Simulation summary

GeSi₃C (#8)
functional: DFT (r2SCAN)
calculated energy gap: 0.00 eV

tetragonal BaTiO3 (P4mm), -0.5% biaxial strain in the (001) plane
functional: GW (G0W0@LDA)
calculated energy gap: 3.42 eV
expt.: BaTiO3 (P4mm): band gap 3.2 eV (undoped)

CdI2-type MgBr₂ (#164), (0001) in-plane biaxial strain of -1%
functional: GW (G0W0@PBE)
calculated energy gap: 6.58 eV
expt.: unstrained MgBr2 (P-3m1): band gap 8.2 eV

titanium germanide (TiGe) (#225), keeping the ZrGe lattice
functional: DFT-PBE
calculated energy gap: 0.00 eV

HfSSe (#156)
functional: HSE06@PBE
calculated energy gap: 1.34 eV

Hf2ZrTiO8 (P-42m)
functional: hybrid DFT (HSE06)
calculated energy gap: 5.18 eV

wurtzite CdS (#186)
functional: PBE0
calculated energy gap: 2.83 eV
expt.: band gap 2.4 eV (bulk)

tungsten iron boride (WFeB₈) (#12)
functional: PBE+rVV10L
calculated energy gap: 0.00 eV

molybdenum selenide (MoSe₂), sheet
functional: PBEsol+SOC
calculated energy gap: 1.48 eV

zinc-blende GaAs (#216), (001) in-plane biaxial strain of -2%
functional: r2SCAN0
calculated energy gap: 1.92 eV
expt.: unstrained GaAs (zincblende, F-43m): band gap 1.42 eV (300 K, spectroscopic ellipsometry)

calcium magnesium fluoride (CaMgF₄) (#123), (100) in-plane biaxial strain of +1%
functional: DFT-PBE
calculated energy gap: 6.06 eV

scandium gallium nitride (Sc₂GaN₃) (#164)
functional: GW (G0W0@PBE)
calculated energy gap: 1.74 eV

CaI2, sheet, on the lattice of PbI2
functional: HSE06@PBE
calculated energy gap: 5.25 eV

strontium magnesium hafnium oxide (Sr₄MgHf₃O₁₀) (#119)
functional: TPSS
calculated energy gap: 0.00 eV

ordered Mg₀.₇₅Zn₀.₂₅O (#166), +1% strain applied along the [0001] axis
functional: DFT (r2SCAN)
calculated energy gap: 3.74 eV

C14 ScFe2 (P63/mmc), no spin
functional: AM05
calculated energy gap: 0.00 eV

cesium rubidium tin fluoride (CsRbSnF₆) (#156), keeping the CsRbTiF₆ lattice
functional: DFT-PBEsol
calculated energy gap: 5.52 eV

cubic HfO₂ (#225)
functional: GW (G0W0@PBE)
calculated energy gap: 5.18 eV
expt.: HfO2 (monoclinic, P21/c): band gap 6.0 eV (approximate)

cobalt bismuth telluride (CoBiTe) (#10)
functional: DFT (LDA)
calculated energy gap: 0.00 eV

Sb₂Se₂Te, sheet
functional: DFT (r2SCAN)
calculated energy gap: 1.00 eV

strontium calcium copper oxide (SrCaCu₂O₄) (#123)
functional: LAK
calculated energy gap: 0.00 eV

Mo2C (Fd-3m)
functional: DFT-PBEsol
calculated energy gap: 0.00 eV
expt.: Mo2C (hexagonal, L'3 type, P63/mmc): band gap 0 eV (a metal, no gap)

CuBiH4 (R-3m)
functional: MS2
calculated energy gap: 0.00 eV

cubic CaTiO₃ (#221)
functional: GW (G0W0@PBE)
calculated energy gap: 3.32 eV
expt.: CaTiO3 (orthorhombic, Pnma): band gap 3.6 eV